Calculated properties

Within r2SCAN meta-GGA, B$_2$F$_8$Mg in P2$_1$ is found to have a r2SCAN high-frequency relative permittivity of 1.70. Within r2SCAN+U+rVV10, I$_6$LiMnV in P312 is found to have a calculated band gap of 0.5 eV. Within HSE06 hybrid DFT, BaY2CuO5 in Pnma is found to have a calculated band gap of 3.8 eV. Within r2SCAN meta-GGA, quadruple perovskite Cu$_3$Fe$_4$LaO$_{12}$ is found to have a density of 6.25 g/cm³, a ΔE vs. competing phases of -10 meV per atom, an E$_{coh}$ of 5.00 eV per atom and a D(E$_F$) of 0.17 per eV per atom. Within DFT (PBE), NiAs-type CrSb is found to have a net magnetic moment μ of 0.0 μ_B/atom. Within r2SCAN+U, TiKCs2F6 in Immm is found to have an atomic volume of 19 A^3/atom. As measured, TiKCs2F6 (Fm-3m) has a volume of 18.93 Å³/atom (diffraction). Within r2SCAN+U+rVV10, Cl$_6$MnNb in R3 is found to have a density of 3.01 g/cm³ and a ΔE vs. competing phases of 41 meV per atom. CuHfRbSe$_3$ in Cmcm was studied in DFT (PBE), where its density equals 6.03 g/cm³, its ΔE vs. competing phases equals -112 meV per atom and its E$_{coh}$ equals 4.21 eV per atom.